[GW (G₀W₀@PBEsol)] SSeZr [Cmc21, no. 36]: calculated band gap = 1.38 eV [measured: SSeZr (P-3m1): band gap = 1.46 eV (single crystal, n-type, approximate)]
[r2SCAN+D3(BJ)] Br2ClTi [Ama2, no. 40]: total magnetic moment per atom = 0.04 μB per atom
[r2SCAN] Y3IrPd2Al3 [P-62m]: E_f = -0.95 eV/atom
[HSE06] BaSi2 (barium disilicide) [P4332, no. 212], neutral native Ba interstitial (Ba_i), supercell of 24 atoms, under silicon-rich conditions (remark: doubtful: it includes the strain energy of another functional's geometry): ΔE_f = 4.99 eV
[r2SCAN] Bi3Sr2 [Pnna, no. 52], (001) slab, 6.6-Å-thick slab: mean nearest-neighbour distance = 3.215 Å, slab thickness between the outermost nuclei = 5.594 Å, minimum distance between any two atoms = 2.924 Å
[r2SCAN] MoSi2-type AlCr2, substitutional Mo on the Cr site (Mo_Cr), 5.56% Mo doping: cell parameter a = 2.947 Å, lattice parameter c = 8.663 Å, average of the 4 shortest interatomic distances from the doping site = 2.446 Å, relative change in volume per atom = 1.550 %
[r2SCAN] AgGa2Al3 [C2/m], (010) surface, 4.3 Å film (remark: doubtful): density of states within about 0.2 eV of the Fermi energy = 0.397 states/eV per atom
[r2SCAN] Al2NP [Pmc21, no. 26]: E_f = -0.98 eV/atom
[r2SCAN+D3(BJ)] HfSTe [Pm, no. 6], free-standing 2D crystal, 1 layer thick (remark: doubtful: the cells may differ in a second way, such as a distortion that only some of them made, so their differences needn't come from the stated change): EA = 4.83 eV
[r2SCAN] Cd2Pb4Se5Te [P-3m1, no. 164], neutral Cd monovacancy (V_Cd), 36-atom supercell, referenced to the pure elements (remark: doubtful): ΔE_f = 2.14 eV
[PBEsol] Pb3Sn2S3Te2 [Cm]: cell parameter a = 7.420 Å, b-axis length = 4.283 Å, lattice parameter c = 17.61 Å, theoretical density = 7.256 g/cm3, mean nearest-neighbour distance = 2.951 Å, average nearest-neighbor distance around Te (CN = 6) = 3.154 Å
[HSE06] NbRu2V [P4/mmm, no. 123], (110) slab, 4.1-Å-thick slab (remark: doubtful: it includes the strain energy of another functional's geometry): surface energy per unit area = 2.92 J m-2
[r2SCAN+SOC] Au2Ge3Sr2 [P21/m, no. 11], substitutional Zn on the Ge site (Zn_Ge) (9-fold site), 1 out of 12: density of states within about 0.4 eV of the Fermi energy = 0.323 states/eV per atom
[HSE12s] GaSeZr3 [Cmcm, no. 63]: mean atomic volume = 21.0 Å3/atom
[r2SCAN] Cu3Pd [I4/mmm, no. 139], (100) slab, 9.2-Å-thick slab: surface energy per unit area = 1.72 J m-2
[LAK] chalcostibite CuSbS2 [Pnma] (remark: doubtful: it includes the strain energy of another functional's geometry): E_f = -0.36 eV/atom [measured: formation enthalpy = -119 kJ/mol (298 K, EMF)]
[r2SCAN] InGa3As2Sb2 [Cmm2], neutral As-on-Sb antisite, 32-atom cell: mean outward displacement of first-shell atoms from the defect site = -0.133 Å, greatest distance moved by any host atom = 0.139 Å
[MACE-MPA-0 (machine-learned potential)] Ba8Au2P [C2/m], (010) surface, 9.9 Å film: surface energy per unit area = 0.22 J m-2
[LDA] As5Cs2Mg2PZn6 [Fmm2, no. 42]: calculated band gap = 0.29 eV
[r2SCAN+SOC] AuCTi3 [Pm-3m, no. 221], substitutional Hf on the Ti site (Hf_Ti), 1 out of 21: density of states within about 0.4 eV of the Fermi energy = 0.585 states/eV per atom
[HISS] Ag2CdGeS4 [Pmn21, no. 31], substitutional Pb on the Ge site (Pb_Ge), 1 out of 4: calculated maximum gap around the Fermi energy = 1.905 eV, calculated highest occupied to lowest unoccupied eigenvalue gap = 1.905 eV [measured: undoped Ag2CdGeS4 (orthorhombic): band gap = 2.32 eV]
[PBEsol] La2PAs [R-3m]: density of states within about 0.2 eV of the Fermi energy = 0.126 states/eV per atom
[r2SCAN+SOC] Ta3Mo2 [I4/mmm], (110) surface, 9.1 Å film (remark: doubtful: it includes the strain energy of another functional's geometry): surface energy per unit area = 2.76 J m-2
[r2SCAN] Ag2CuSn [Pmmn, no. 59]: mean atomic volume = 17.3 Å3/atom
[r2SCAN+SOC] Ta2Si [I4/mcm], Ir substituting for Ta, 1 in 16: density of states within about 0.4 eV of the Fermi energy = 0.506 states/eV per atom
[ωB97X] KPZn [P63/mmc, no. 194]: calculated maximum gap around the Fermi energy = 5.958 eV, calculated highest occupied to lowest unoccupied eigenvalue gap = 5.958 eV
[r2SCAN+rVV10] SrSnO3 [Imma], Ag substituting for Sn, 12.5% Ag: net spin magnetic moment per cell = 1 Bohr magnetons, largest atomic spin magnetic moment = 0.330 Bohr magnetons
[r2SCAN+SOC] AsB5P2Sb2 [Imm2, no. 44]: effective mass of electrons = 0.38 m_e
[PET-MAD-S 1.6 (machine-learned potential)] Ba3CaSe3Te [Amm2, no. 38]: E_f = -2.28 eV/atom
[rev-vdW-DF2] ThCr2Si2-type As2BaRu2 [I4/mmm, no. 139], (101) slab, 3.9-Å-thick slab (remark: doubtful: the gap is so narrow that the bands may be crossed or inverted): calculated band gap = 0.04 eV [measured: bulk As2BaRu2 (I4/mmm): band gap = 0 eV (a metal, no gap)]
[r2SCAN+SOC] KSnH [P21/m], (010) surface, 11.4 Å film: IP = 3.02 eV
[optB88-vdW] Hf2S3Se [Pm], sheet, 1 layer: IP = 6.27 eV